First-principles data

LuSBr (Pmmn), I substituting for S, 1 in 8 / HSE06+D3(BJ) / theoretical widest band gap in the vicinity of the Fermi level 3.442 eV / theoretical highest occupied to lowest unoccupied eigenvalue gap 0.000 eV
MgO2 (Pa-3), Bi substituting for Mg, 1 in 16 / HSE06 / theoretical widest band gap in the vicinity of the Fermi level 2.820 eV / theoretical highest occupied to lowest unoccupied eigenvalue gap 2.820 eV / total magnetic moment per cell 1 μ_B / largest atomic spin magnetic moment 0.464 μ_B [expt.: MgO2 (Pa-3): optical gap 4.41 eV (nanostructure, UV-Vis absorption)]
Sn$_{2}$HgBi$_{2}$(100) (P$\bar{1}$, no. 2), film 8.8 angstroms in thickness / HSE12 (remark: doubtful: it includes the strain energy of another functional's geometry) / surface energy 0.28 J m-2
monoclinic Ag$_{2}$CO$_{3}$, nickel at the silver position, substitution level 1/12 / r²SCAN / theoretical widest band gap in the vicinity of the Fermi level 0.303 eV / theoretical highest occupied to lowest unoccupied eigenvalue gap 0.303 eV [expt.: undoped Ag2CO3 (monoclinic, P21/m): band gap 2.5 eV]
Ca$_{6}$AuZn$_{5}$ (C2/m, no. 12), aluminum at the zinc position (next to 8 Ca), substitution level 1/15 / SG4 / DOS near E$_{F}$ (about ±0.4 eV) 0.629 states/eV per atom
TaRh2Ga (P4/mmm), (110) surface, 6.1 Å film / r2SCAN+SOC / workfunction 4.54 eV
Fe3Ge (Pm-3m), Cu substituting for Ge, 1 in 8 / r2SCAN+rVV10 (remark: doubtful) / total magnetic moment per cell 60.47 μ_B
Hf$_{5}$In$_{3}$ (P4/mmm, no. 123) / MACE-MPA-0 (machine-learned potential) / Voigt–Reuss–Hill shear modulus 46.69 GPa / VRH Young's modulus 120.4 GPa / elastic modulus C$_{11}$ 179.3 GPa / elastic modulus C$_{12}$ 47.32 GPa / elastic modulus C$_{13}$ 77.39 GPa / elastic modulus C$_{33}$ 108.4 GPa
wurtz-stannite Cu$_{2}$MnSiS$_{4}$, neutral silicon on the copper site, 32-atom simulation cell / MS-PBEl / total magnetic moment per cell 19 μ_B / largest atomic spin magnetic moment 4.351 μ_B
Pt2Pd4B (Fddd), neutral Pd vacancy, 28-atom cell / HSE06 / DOS near E$_{F}$ (about ±0.4 eV) 0.584 states/eV per atom
Sc$_{5}$RhAu$_{4}$(110) (P4/mmm, no. 123), film 9.4 angstroms in thickness / r²SCAN / surface energy 1.22 J m-2
NaLi$_{3}$PtO$_{4}$ (Cm, no. 8) / r²SCAN / theoretical density 4.936 g/cm³ / mean nearest-neighbour distance 1.959 Å / unit-cell edge length a 10.06 Å / unit-cell edge length b 3.765 Å / lattice parameter c 6.970 Å / interaxial angle β in the conventional cell 129.5 deg